DFT results

Au4Ag2In3 (C2/m) | PET-OMAD-S (machine-learned potential) | shear modulus (Hill average) 18.58 GPa | Young's modulus (Hill average) 52.22 GPa | Poisson's ratio (Hill average) 0.405 | longitudinal speed of sound in a polycrystal 2.976 km/s | transverse speed of sound in a polycrystal 1.190 km/s | elastic Debye temperature 150.5 K
Lu4FeMg3 (P4/mmm) | DFT (PBEsol) (remark: without LO-TO splitting) | highest zone-center phonon frequency 226 cm-1
V₁₀SrO₁₅ (#64), uniaxial strain ε = +1% along [010] | r2SCAN meta-GGA (remark: doubtful) | largest spin moment on one atom 1.718 μB | uniaxial stress, positive in tension 1.743 GPa
FeCuO₂ (#194), ↑↑↓↓ spin order | HSE06 hybrid DFT | largest spin moment on one atom 1.033 μB; vs experiment: FeCuO2 (delafosite, R-3m): ordered moment = 4.4 μB (for Fe)
Os₂LuGe₂ (#139) | MACE-MPA-0 (machine-learned potential) | shear modulus (Hill average) 42.20 GPa | Young's modulus (Hill average) 116.5 GPa | elastic constant C11 220.2 GPa | elastic constant C12 111.0 GPa | elastic constant C13 143.3 GPa | elastic constant C33 236.1 GPa
Al₂Ni₄Ir₂C (#123) | MACE-MPA-0 (machine-learned potential) (remark: without LO-TO splitting) | highest zone-center phonon frequency 602 cm-1
LuCrB4 (Cmmm), on the lattice of ScCrB4 | vdW-DF-cx | density of states within about 0.4 eV of the Fermi level 0.217 states/eV per atom
PbHgBeSe₄ (#39) | r2SCAN meta-GGA | density 6.376 g/cm³ | mean distance to the nearest neighbour 2.348 Å | lattice constant a 8.418 Å | lattice constant b 8.465 Å | lattice constant c 10.71 Å
Ru₂YbO₄ (#10) | r2SCAN meta-GGA | volume 12.4 Å³/atom
Al₃Ir₇ (#12), ε_biax = +2% in the (010) plane | DFT (PBEsol) (remark: doubtful: two programs disagree under PBEsol) | mean in-plane stress, positive in tension 6.120 GPa
AlZnNiSc (#216) | HSE06 hybrid DFT | volume 14.8 Å³/atom
MoCrB₈ (#31), at a pressure of 8 GPa | revTPSS | density of states within about 0.4 eV of the Fermi level 0.104 states/eV per atom
WIr5 (Amm2), +1.2% biaxial strain in the (100) plane | DFT (PBEsol) | density of states within about 0.2 eV of the Fermi level 0.783 states/eV per atom | energy relative to the unstrained cell 8.740 meV/atom | mean in-plane stress, positive in tension 8.138 GPa
Mg2Si (Pnma), at 12 GPa | SOGGA | volume 16.6 Å³/atom; vs experiment: Mg2Si (Fm-3m) at ambient pressure: volume = 21.22 Å³/atom (diffraction)
InLu₃C (#221), ε_biax = +1.6% in the (110) plane | r2SCAN meta-GGA | density of states within about 0.2 eV of the Fermi level 0.098 states/eV per atom | mean in-plane stress, positive in tension 3.437 GPa
Cu₂Ru₂Co₃ (#12) | HSE06 hybrid DFT | density of states within about 0.2 eV of the Fermi level 0.407 states/eV per atom | spin polarisation near the Fermi level 4.46 % | largest spin moment on one atom 2.138 μB